Computed values

| compound | space group | case | expt. | theory | remark | result |
|---|---|---|---|---|---|---|
| rock-salt SrO | Fm-3m | at 3 GPa | SrO (NaCl structure, Fm-3m) at ambient pressure: smallest direct gap 5.79 eV (2 K, at X) | HSE06@PBE | - | computed E$_{g}$ (direct) 5.061 eV |
| Ba2CuO2Cl | R-3m | +1.5% uniaxial strain along [0001], other dimensions held | - | PET-MAD-S 1.6 (machine-learned potential) | - | strain energy E$_{s}$ 1.070 meV atom⁻¹; axial stress under uniaxial loading (tensile positive) 0.922 GPa |
| GaBPSb | P3m1 | ε$_{biax}$ = +1% in the (0001) plane | - | PET-OMAD-S (machine-learned potential) | - | strain energy E$_{s}$ 2.493 meV atom⁻¹; average in-plane stress (tensile positive) 2.066 GPa |
| Al2AsSb | P-4m2 | - | - | PBEsol | - | aggregate shear-wave velocity V$_{S}$ 2.890 km s⁻¹; Debye temperature derived from elastic moduli 323.6 K |
| Au$_{2}$BaS$_{2}$ | I4/mmm | - | Au2BaS2 (I41/amd): volume 26.10 Å³/atom (293 K, diffraction) | r2SCAN | - | average volume per atom 22 Å^3/atom |
| SnMg$_{2}$SSe$_{2}$ | I4mm | - | - | LAK | - | computed E$_{g}$ (direct) 0.206 eV |
| AlB2-type ScB$_{2}$ | - | - | bulk modulus 196 GPa (powder, high-pressure X-ray diffraction) | LDA | - | incompressibility 212 GPa |
| GeSi3 | P3m1 | - | - | GFN1-xTB (tight binding) | - | computed E$_{g}$ (direct) 0.731 eV |
| TlInS2-II | R-3m | - | TlInS2 (layered, C2/c): band gap 2.28 eV (fundamental absorption edge) | r2SCAN | - | computed bandgap 0.8 eV |
| Pd | Fm-3m | - | resistivity 11 μΩ cm (bulk value) | r2SCAN | - | electrical resistivity at 300 K 10 μΩ·cm |
| GaBP$_{2}$ | P$\bar{4}$m2 | at a pressure of 3 GPa | - | LDA | doubtful: the gap is so narrow that the bands may be crossed or inverted | computed bandgap 0.1 eV |
| beta-GaCo | - | - | - | LDA | - | electronic density of states near the Fermi level (within about 0.2 eV) 0.599 states/eV per atom; ⟨v$_{F}$⟩ 2.853 10⁵ m/s |